DFT results

compound	symmetry	case	theory	remark	result	measured
Zr2V3Cr	R-3m	-	PET-OMat-S (machine-learned potential)	-	elastic constant C44 20.61 GPa; Poisson's ratio (Hill average) 0.397; longitudinal speed of sound in a polycrystal 5.039 km/s; transverse speed of sound in a polycrystal 2.084 km/s; elastic Debye temperature 277.4 K	-
NbSnS4	Pmmn	-	MACE-MPA-0 (machine-learned potential)	doubtful: it includes the strain energy of another functional's geometry	energy of formation -0.50 eV per atom	-
Ga7P6Sb	Cm	-	HSE06	-	calculated band gap 1.57 eV	-
Ag2HgSnSTe3	Cm	-	PBEsol0	doubtful	calculated band gap 0.87 eV	-
C31H16Br2N9	P-1	at 3 GPa	r2SCAN+D3(BJ)	-	volume 10.2 Å³ per atom	C31H16Br2N9 (P-1) at ambient pressure: volume 12.22 Å³/atom (293 K, diffraction)
rock salt gallium(II) telluride	-	-	PBEsol	-	volume 24.3 Å³ per atom	GaTe (C2/m): volume 29.94 Å³/atom (diffraction)
Ca2MoO4	I4/mmm	with the lattice vectors of Sr2MoO4	PBEsol+DMFT	-	largest lasting moment of a d shell in the paramagnet 0.794 μB; largest instantaneous moment of a d shell 1.833 μB; mass enhancement of the quasiparticles 1.944	-
MnNiZn2	I4/mmm	at 3 GPa	LDA	-	net moment 0.86 μB per atom	-
Cs2PdH6	Fm-3m	with the lattice vectors of Rb2PdH6	HSE06	-	mean distance to the nearest neighbour 1.943 Å; mean distance from the Cs site to its 12 nearest neighbours 3.079 Å	-
TiPt4Cu	F-43m	-	MACE-MPA-0 (machine-learned potential)	-	longitudinal speed of sound in a polycrystal 4.480 km/s; transverse speed of sound in a polycrystal 2.207 km/s; elastic Debye temperature 290.3 K	-
Ba3SrGe2O8	Amm2	shear strain of +1.5% between the [100] and [010] directions	PBEsol	-	energy relative to the unstrained cell 0.564 meV/atom; shear stress 0.854 GPa	-
MnFe	Cmmm	(010)-plane biaxial strain: -2.4%	r2SCAN	doubtful: it relaxed to a cell whose proportions differ from the given one's by over 8%	density of states within about 0.2 eV of the Fermi level 0.858 states/eV per atom; spin polarisation near the Fermi level -61.01 %; largest spin moment on one atom 3.564 μB; energy relative to the unstrained cell 44.59 meV/atom; mean in-plane stress, positive in tension -8.766 GPa	-
Ti6ZnGa	Pm-3	under biaxial strain of +4.5% in the (001) plane, other dimensions fixed	SOGGA	-	density of states within about 0.2 eV of the Fermi level 1.000 states/eV per atom; energy relative to the unstrained cell 51.61 meV/atom; mean in-plane stress, positive in tension 11.35 GPa	-
In2GaP2As	Immm	pressurized to 10 GPa	PBEsol	-	reflectance at 589 nm 53.98 %; refractive index at 589 nm 5.234; refractive index at 193 nm 1.140; extinction coefficient at 193 nm 2.447	-
BTe	Fmm2	-	HSEsol	-	calculated band gap 1.89 eV	-
BaBi2HfO6	R3	shear strain of +0.75% between the [0001] and [1-100] directions	mBEEF	-	calculated smallest direct gap 3.487 eV	-
Hf2Sn3S6Se4	P3m1	pressurized to 3 GPa	LDA	-	calculated band gap 0.43 eV	-
selenium(IV) oxide	P212121	pressurized to 3 GPa	r2SCAN+D3(BJ)	-	mean electron mass 0.75 electron masses	-
K2NbVS4	P-6m2	-	HSE06	doubtful: it includes the strain energy of another functional's geometry	energy of formation -1.19 eV per atom	-
ScCo2	Fd-3m	spins ferromagnetic	PBEsol	-	density of states within about 0.2 eV of the Fermi level 1.279 states/eV per atom; spin polarisation near the Fermi level -29.41 %; largest spin moment on one atom 0.904 μB	-
Au3Ni5	I-4m2	-	r2SCAN	-	density of states within about 0.2 eV of the Fermi level 1.177 states/eV per atom; spin polarisation near the Fermi level -73.28 %; largest spin moment on one atom 0.709 μB	-
Cs4CdZnGe2	C2/m	(001)-plane biaxial strain: +1.5%	HSE06	-	calculated smallest direct gap 0.794 eV	-
Fe4PtPd	F-43m	spins parallel	HSE06	-	largest spin moment on one atom 2.932 μB	-
TaCo2Al5	I4/mmm	-	PET-OMat-S (machine-learned potential)	-	bulk modulus 141 GPa	-